Simulation summary

monoclinic Ba3Bi4In2 [C2/m, #12], [001] axis strained uniaxially by +1.5% / r²SCAN / electronic density of states near the Fermi level (within about 0.2 eV): 0.135 states/eV per atom / strain-induced change in total energy: 0.678 meV atom⁻¹ / tension-positive uniaxial stress: 0.438 GPa
InTe2 [P-3m1], -1% biaxial strain in the (10-10) plane / HSEsol / electronic density of states near the Fermi level (within about 0.2 eV): 0.482 states/eV per atom / mean Fermi speed: 8.561 10⁵ m/s
orthorhombic Cd2LaRh [Cmcm, #63], [010] axis strained uniaxially by +3% / PBEsol (remark: doubtful: it relaxed to a cell whose proportions differ from the given one's by over 8%) / electronic density of states near the Fermi level (within about 0.2 eV): 0.548 states/eV per atom / strain-induced change in total energy: 6.134 meV atom⁻¹ / tension-positive uniaxial stress: 2.945 GPa
B2 AuTi [Pm-3m, #221], under an applied pressure of 2.5 GPa / AM05 / electronic density of states near the Fermi level (within about 0.2 eV): 1.706 states/eV per atom / mean Fermi speed: 2.662 10⁵ m/s / highest spin magnetic moment among all atomic sites: 0.000 μ_B [lab value: AuTi (Pmma): ordered moment = 0.15 μB (for Ti, at 2 K, by neutron diffraction, on a polycrystal)]
hexagonal Ni3Sn [P63/mmc, #194] / BLYP / electronic density of states near the Fermi level (within about 0.2 eV): 0.588 states/eV per atom
Pt2In3 [P-3m1], -3% uniaxial strain along [11-20] / SCAN / electronic density of states near the Fermi level (within about 0.2 eV): 0.203 states/eV per atom
Pu4BiSb3 [Pm-3m] / rVV10 / electronic density of states near the Fermi level (within about 0.2 eV): 3.088 states/eV per atom / DOS spin polarization near E_F: 94.61 % / highest spin magnetic moment among all atomic sites: 4.951 μ_B
tetragonal Co5Nb4V [P4/mmm, #123], with the lattice vectors of Nb4VRh5 / GAM / electronic density of states near the Fermi level (within about 0.2 eV): 1.409 states/eV per atom
monoclinic AsCo2PdTe [P21/m, #11] / SG4 / electronic density of states near the Fermi level (within about 0.2 eV): 0.452 states/eV per atom
monoclinic Ag2SbSe4Sn [P2/m, #10], -2.4% equibiaxial strain in (001) / v2-sregTM / electronic density of states near the Fermi level (within about 0.2 eV): 0.203 states/eV per atom
orthorhombic lead ferrotantalate [Pmm2, #25], [001] axis strained uniaxially by -1% / PBEsol (remark: not the ground state) / electronic density of states near the Fermi level (within about 0.2 eV): 0.302 states/eV per atom / DOS spin polarization near E_F: -47.26 % / highest spin magnetic moment among all atomic sites: 3.252 μ_B / strain-induced change in total energy: 0.992 meV atom⁻¹ / tension-positive uniaxial stress: -2.353 GPa [lab value: unstrained Pb2FeTaO6 (alloy, R3m): ordered moment = 3.08 μB (for Fe, 10 K, neutron powder diffraction)]
Ir2AgZn5 [I4/mmm] / vdW-DF3-opt1 / electronic density of states near the Fermi level (within about 0.2 eV): 0.378 states/eV per atom
hexagonal BGe2Mn6 [P-62m, #189], [11-20] axis strained uniaxially by +1.5% / TM / electronic density of states near the Fermi level (within about 0.2 eV): 0.577 states/eV per atom / DOS spin polarization near E_F: 10.94 % / highest spin magnetic moment among all atomic sites: 2.999 μ_B
rhombohedral BaNa6P [R-3m, #166] / r²SCAN / electronic density of states near the Fermi level (within about 0.2 eV): 0.487 states/eV per atom
tetragonal LiLuSn2 [P4/nmm, #129] / HSE06 / electronic density of states near the Fermi level (within about 0.2 eV): 0.444 states/eV per atom / Voigt–Reuss–Hill shear modulus: 33.68 GPa / Hill Young's modulus E_H: 83.18 GPa / elastic constant C11: 103.6 GPa / elastic constant C12: 54.33 GPa / elastic constant C13: 28.70 GPa
tetragonal Ge2RuTa2 [P4/mbm, #127] / LDA / electronic density of states near the Fermi level (within about 0.2 eV): 0.317 states/eV per atom